Calculated properties

r2SCAN run on LaAg₂Pb₂ (space group I4/mmm) finished: E_f = -0.3 eV per atom
r2SCAN run on Mg₂TaSe₃ (space group P3̄m1) finished: elastic constant C33 = 138.1 GPa, elastic constant C44 = 60.42 GPa, νH = 0.280, aggregate compressional wave velocity VP = 4.686 km/s, polycrystalline shear wave velocity = 2.589 km/s, Debye temperature ΘD from the average sound velocity = 320.3 K
HSE06+D3 run on pentacene (space group P1̄), at 1 GPa finished: computed bandgap energy = 1.1 eV; vs experiment: C22H14 (P-1) at ambient pressure: optical gap 1.78 eV (10 K, reflectance and transmission)
PET-OMat-S (machine-learned potential) run on LiScZrCoCu2Al3 (space group Pm) finished: V/N = 16 Å³/atom
rev-vdW-DF2 run on CrTlOCl4 (space group C2), on the lattice of MoTlOCl4 finished: magnetization M = 0.1 Bohr magnetons per atom
r2SCAN run on TaNb3W2Mo6 (space group Immm) finished: average DOS within approximately ±0.4 eV of the Fermi level = 0.492 states/eV per atom
PET-MAD-S 1.6 (machine-learned potential) run on Y₄CNS₂ (space group P2/m) finished: V/N = 18 Å³/atom
r2SCAN run on Fe₃Sn (space group P6₃/mmc) finished: magnetization M = 1.9 Bohr magnetons per atom; vs experiment: saturation moment per atom 1.7 μB (single crystal, 2 K, SQUID magnetometry)
SCAN run on ordered Mg₀.₅Hg₀.₅S (space group Pmc2₁) finished: computed lowest direct bandgap = 1.530 eV
MS0 run on ordered PbS₀.₂Se₀.₈ (space group C2/m) (remark: doubtful) finished: hole eff. mass (directional harmonic avg.) = 0.122 mₑ
r²SCAN+rVV10 run on NbMoTe₄ (space group Amm2), +1.6% uniaxial strain along [100] finished: average DOS within approximately ±0.2 eV of the Fermi level = 0.520 states/eV per atom, strain energy per atom = 2.076 meV/atom, longitudinal stress in uniaxial tension (+) or compression (−) = 1.596 GPa
PBEsol run on SrCuSe₂ (space group Cmcm), -2.4% biaxial strain in the (001) plane finished: average DOS within approximately ±0.2 eV of the Fermi level = 0.136 states/eV per atom, strain energy per atom = 9.591 meV/atom, average in-plane stress (σxx + σyy)/2 (tensile > 0) = -2.595 GPa